ScCu2InO4 [C2/m], +3% uniaxial deformation along [001], cell otherwise fixed
functional: GGA-PBEsol
remark: doubtful
shortest distance from Cu to its first shell of neighbours: 1.825 Å
longest distance from Cu to its first shell of neighbours: 1.834 Å

WSSe, sheet
functional: HSE03
computed smallest direct gap: 2.075 eV

Si5C3Ge2 [R3m]
functional: rSCAN
remark: doubtful: it includes the strain energy of another functional's geometry
formation energy: 0.18 eV per atom

Co2NiSi3 [P-3m1]
functional: TPSS
density of states within about 0.2 eV of the Fermi level: 0.467 states/eV per atom

GaAlPAs [Pmm2]
functional: PBE0@PBE
computed smallest direct gap: 2.804 eV

ZnVFeO4 [Cmcm]
functional: PBE+U
formation energy: -1.94 eV per atom

Cu2PdSn [F-43m], on the lattice of Cu2NiSn
functional: r²SCAN
density of states within about 0.2 eV of the Fermi level: 0.271 states/eV per atom
mean Fermi velocity: 11.90 10⁵ m/s

Li2CuAlAs2 [R3m], at 10 GPa
functional: PET-OMat-S (machine-learned potential)
volume: 15.1 Å³ per atom

Ga5As4Sb [Cm], +3% uniaxial deformation along [010], cell otherwise fixed
functional: GGA-PBEsol
remark: doubtful
energy relative to the unstrained cell: 7.806 meV/atom

CoCuSi2 [Pmn21]
functional: MS2
density of states within about 0.2 eV of the Fermi level: 0.370 states/eV per atom

TaV3O8 [Cmmm], +1.6% biaxial strain in the (100) plane
functional: PET-OMat-S (machine-learned potential)
energy relative to the unstrained cell: 9.162 meV/atom
mean in-plane stress, positive in tension: 8.214 GPa

NbWReS6, sheet, +0.5% uniaxial strain in its plane, at right angles to a shortest lattice vector
functional: GGA-PBE
energy relative to the unstrained cell: 0.262 meV/atom
uniaxial stress, positive in tension: 0.594 N/m

Cs3As5O9 [P31m]
functional: HSE06@PBE
computed smallest direct gap: 4.346 eV

IrRuCl6, 2D sheet, uniaxial Δa/a0 = +2% at fixed transverse dimensions, with a the shortest lattice vector
functional: PW91
density of states within about 0.2 eV of the Fermi level: 0.882 states/eV per atom
spin polarisation near the Fermi level: -92.93 %
largest spin moment on one atom: 0.681 μB

SrAg2 [Imma], biaxially strained by +2% in the (001) plane
functional: SevenNet-l3i5 (machine-learned potential)
volume: 27.1 Å³ per atom
lab value: unstrained SrAg2 (Imma): volume 25.57 Å³/atom (diffraction)

MgCdZn2O4 [Amm2], +0.75% uniaxial strain along [010]
functional: MACE-MPA-0+D3(BJ) (machine-learned potential)
volume: 13.8 Å³ per atom